Simulation summary

hexagonal TaMoS2Se2 [P-6m2], on the lattice of MoVS2Se2 by SCAN → mean density of states in a window of roughly ±0.2 eV centred on E_F 0.475 states/eV per atom
orthorhombic ordered ScTe0.75Se0.25 [Cmmm], +2.4% uniaxial strain along [100] by SCAN → mean density of states in a window of roughly ±0.2 eV centred on E_F 0.611 states/eV per atom
cubic RuW [Pm-3m] by HSE06 → mean density of states in a window of roughly ±0.2 eV centred on E_F 0.786 states/eV per atom, spin polarization near the Fermi level 40.72 %, largest local magnetic moment (spin contribution) 0.958 Bohr magnetons
trigonal Ta3TiC2Pb2 [P3m1], on the lattice of Ta3TiC2Ge2 by optB86b-vdW → mean density of states in a window of roughly ±0.2 eV centred on E_F 0.373 states/eV per atom
FeAl [Pm-3m], -2% uniaxial strain along [110] by LDA → mean density of states in a window of roughly ±0.2 eV centred on E_F 1.146 states/eV per atom, average v_F 3.108 10⁵ m/s, spin polarization near the Fermi level -61.87 %, largest local magnetic moment (spin contribution) 0.637 Bohr magnetons [experiment: unstrained FeAl (Pm-3m): ordered moment 0 μB (for Fe)]
monoclinic WTiZr2Si4 [Pm], +2.25% biaxial strain in the (001) plane by PBEsol → mean density of states in a window of roughly ±0.2 eV centred on E_F 0.612 states/eV per atom, E(ε) − E(0) 13.57 meV per atom, mean in-plane stress σ_∥ (positive = tensile) 5.828 GPa
Ca2Zn4AlGa3 [C222], on the lattice of Ca2Zn4AlSn3 by optB86b-vdW → mean density of states in a window of roughly ±0.2 eV centred on E_F 0.408 states/eV per atom
BaPtGe3 [I4mm] by r²SCAN → mean density of states in a window of roughly ±0.2 eV centred on E_F 0.344 states/eV per atom
cubic AuCr3 [Pm-3n] by WC → mean density of states in a window of roughly ±0.2 eV centred on E_F 1.131 states/eV per atom, shear modulus (VRH average) 9.23 GPa, Hill-averaged Young's modulus 27.38 GPa, elastic modulus C11 271.5 GPa, elastic modulus C12 261.0 GPa, elastic modulus C44 13.42 GPa
P3-VNaS2, +1% uniaxial strain along [11-20] by PBEsol (remark: not the ground state) → mean density of states in a window of roughly ±0.2 eV centred on E_F 1.002 states/eV per atom, average v_F 0.885 10⁵ m/s, spin polarization near the Fermi level 98.03 %, largest local magnetic moment (spin contribution) 1.807 Bohr magnetons, E(ε) − E(0) -0.457 meV per atom, uniaxial normal stress (compression negative) -0.085 GPa
NbMo6 [R-3m], -1.2% biaxial strain in the (0001) plane by HLE17 → mean density of states in a window of roughly ±0.2 eV centred on E_F 0.627 states/eV per atom
tetragonal InTi3 [P4/mmm] by HISS → mean density of states in a window of roughly ±0.2 eV centred on E_F 0.566 states/eV per atom
cubic HfRh [Pm-3m] by TM → mean density of states in a window of roughly ±0.2 eV centred on E_F 0.915 states/eV per atom, average v_F 5.552 10⁵ m/s
orthorhombic PdNb2 [Fmmm] by HSE06 → mean density of states in a window of roughly ±0.2 eV centred on E_F 0.559 states/eV per atom, average v_F 6.117 10⁵ m/s, shear modulus (VRH average) 67.18 GPa, Hill-averaged Young's modulus 180.9 GPa, Poisson's ratio (Hill) 0.347, polycrystalline longitudinal elastic wave velocity v_l 5.425 km s⁻¹
Mg2RhAl3 [R-3m], at 10 GPa by BLYP → mean density of states in a window of roughly ±0.2 eV centred on E_F 0.308 states/eV per atom
tetragonal InSc2YC [P4/mmm] by WC → mean density of states in a window of roughly ±0.2 eV centred on E_F 0.218 states/eV per atom
tetragonal U3Si [I4/mmm], started as Fmmm by r²SCAN → mean density of states in a window of roughly ±0.2 eV centred on E_F 1.825 states/eV per atom
tetragonal In3WHf4 [P4/mmm] by PBEsol → mean density of states in a window of roughly ±0.2 eV centred on E_F 0.701 states/eV per atom
Nb2Mo2CN3 [P3m1], at 4.5 GPa by PBEsol → mean density of states in a window of roughly ±0.2 eV centred on E_F 0.399 states/eV per atom
CdSnSSe [Pmm2], at 4 GPa by LDA → mean density of states in a window of roughly ±0.2 eV centred on E_F 0.270 states/eV per atom
rhombohedral BiTiPb2Se6 [R-3] by r²SCAN (remark: doubtful: the average over energy may be far from the value at the Fermi level itself, and can even change the other way) → mean density of states in a window of roughly ±0.2 eV centred on E_F 0.512 states/eV per atom
trigonal In2Se [P-3m1] by r²SCAN → mean density of states in a window of roughly ±0.2 eV centred on E_F 0.292 states/eV per atom, average v_F 9.167 10⁵ m/s
orthorhombic PdRh3 [Imm2] by WC → mean density of states in a window of roughly ±0.2 eV centred on E_F 1.921 states/eV per atom, average v_F 2.531 10⁵ m/s
hexagonal MnTe [P63/mmc] by WC → mean density of states in a window of roughly ±0.2 eV centred on E_F 0.448 states/eV per atom, average v_F 2.982 10⁵ m/s, largest local magnetic moment (spin contribution) 3.708 Bohr magnetons [experiment: ordered moment 4.62 μB (for Mn, at 2 K, by neutron diffraction, on a single crystal)]
delta′-Ti2N [I41/amd] by rSCAN → mean density of states in a window of roughly ±0.2 eV centred on E_F 0.426 states/eV per atom
rhombohedral Zr2Ti2CN3 [R-3m] by r²SCAN → mean density of states in a window of roughly ±0.2 eV centred on E_F 0.335 states/eV per atom
trigonal Ni2RhCo3 [P3m1] by r²SCAN → mean density of states in a window of roughly ±0.2 eV centred on E_F 0.969 states/eV per atom, spin polarization near the Fermi level -69.77 %, largest local magnetic moment (spin contribution) 1.995 Bohr magnetons
1T-VS2, at 1.5 GPa by SCAN+rVV10 → mean density of states in a window of roughly ±0.2 eV centred on E_F 0.703 states/eV per atom, average v_F 3.257 10⁵ m/s
tetragonal Ta2LaGe2 [I4/mmm], -0.75% biaxial strain in the (100) plane by PBEsol → mean density of states in a window of roughly ±0.2 eV centred on E_F 0.335 states/eV per atom, E(ε) − E(0) 1.009 meV per atom, mean in-plane stress σ_∥ (positive = tensile) -0.977 GPa
tetragonal CrV8 [I4/mmm] by LDA → mean density of states in a window of roughly ±0.2 eV centred on E_F 1.588 states/eV per atom
tetragonal Mo5Mn4V [P4/mmm] by WC → mean density of states in a window of roughly ±0.2 eV centred on E_F 1.246 states/eV per atom
hexagonal AlRhU [P-62m], +2.25% uniaxial strain along [0001], other dimensions held by optB88-vdW → mean density of states in a window of roughly ±0.2 eV centred on E_F 1.601 states/eV per atom, spin polarization near the Fermi level 50.28 %, largest local magnetic moment (spin contribution) 1.859 Bohr magnetons [experiment: unstrained AlRhU (ZrNiAl type, P-62m): ordered moment 0.94 μB (for U, polarized neutron diffraction)]